Simulation summary

DFT (PBEsol) predicts that a sheet of HfS2 has an ionisation energy of 6.31 eV.

hybrid DFT (HSE06) gives a (010)-oriented surface of ordered Mg0.5Zn0.5O (space group C2/m) (slab thickness = 6.0 Å) an ionisation energy of 5.73 eV.

DFT (PBEsol) gives a (010)-oriented surface of aluminum indium arsenide AlIn5As6 (space group Cm) (slab thickness = 6.4 Å) an ionisation energy of 5.02 eV.

PBE+D3(BJ) predicts that a 2D sheet of Ga3In3S2Se4 (space group Cm) (1-layer) (remark: doubtful) has an ionisation energy of 5.92 eV.

DFT (PBEsol) gives the (11-20) surface of Ti2Pt2GeSi (space group R3m) (8.3 Å film) an ionisation energy of 4.28 eV.

DFT (PBE) predicts that a sheet of Zn2PI (remark: doubtful) has an ionisation energy of 3.83 eV.

PBE0@PBE gives a sheet of CdPSe3 (space group R-3) (1 layer) an ionisation energy of 6.58 eV.

DFT (PBE) predicts that a (11-20)-oriented surface of Ge2Sn (space group P-3m1) (hydrogen-terminated film, 8.6 Å thick) has an ionisation energy of 4.50 eV.

LAK predicts that a (100)-oriented surface of hafnium oxide HfO2 (space group P42/nmc) (slab thickness = 8.9 Å) has an ionisation energy of 5.39 eV.

vdW-DF-C09 predicts that a (110)-oriented surface of chalcopyrite GaAgSe2 (slab thickness = 4.2 Å) has an ionisation energy of 6.10 eV.

DFT (LDA) gives a sheet of WO2 (space group R3m) (1 layer) an ionisation energy of 6.78 eV.

DFT (PBE) predicts that a (100)-oriented surface of ordered Ga0.2Al0.8As (space group Imm2) (slab thickness = 8.0 Å) has an ionisation energy of 5.32 eV.

When HgSe (F-43m) is measured, the ionisation energy is 5.8 eV (photoelectric threshold). DFT (PBEsol) gives a (10-10)-oriented surface of cinnabar-type HgSe (slab thickness = 13.5 Å) an ionisation energy of 5.63 eV.

DFT (LDA) gives the (010) surface of SnSiO4 (space group Cmmm) (12.9 Å film) an ionisation energy of 7.60 eV.

In experiments on GaS (P63/mmc), the ionisation energy is 6.5 eV. PBE+D4 gives a 2D sheet of gallium sulfide GaS (space group P-6m2) (3-layer-thick film) an ionisation energy of 5.80 eV.

In the lab, TiO2 (P42/mnm) shows an ionisation energy of 7.67 eV (single crystal, (110) face, UPS work function plus XPS valence-band edge). PBE+U predicts that a (100)-oriented surface of rutile TiO2 (slab thickness = 9.2 Å) has an ionisation energy of 7.73 eV.

RPBE+D3 gives the (100) surface of Au4N3F3 (space group C2) (13.4 Å film) an ionisation energy of 5.23 eV.

Experimentally, Bi2Te3 (R-3m) has an ionisation energy of 5.3 eV (photoemission threshold). hybrid DFT (HSE06) gives a 2D sheet of bismuth telluride Bi2Te3 (space group R-3m) (1-layer) an ionisation energy of 5.75 eV.

PW91 predicts that a (010)-oriented surface of ordered MgS0.5Te0.5 (space group Cm) (slab thickness = 8.7 Å) has an ionisation energy of 5.81 eV.

PBEsol+D3 gives the (100) surface of Ga2PAs (space group C2/m) (13.1 Å film) an ionisation energy of 4.55 eV.

DFT (PBE) predicts that a (010)-oriented surface of ordered Sn0.5Ge0.5O2 (space group P21/c) (slab thickness = 4.7 Å) has an ionisation energy of 8.16 eV.

DFT (PBE) gives a (11-20)-oriented surface of ZnCdSSe (space group P3m1) (slab thickness = 8.2 Å) an ionisation energy of 5.89 eV.

DFT (r2SCAN) predicts that the (110) surface of antifluorite Li2Se (space group Fm-3m) (12.8 Å film) has an ionisation energy of 5.50 eV.

DFT (PBE) gives a sheet of SnGeS4 an ionisation energy of 6.47 eV.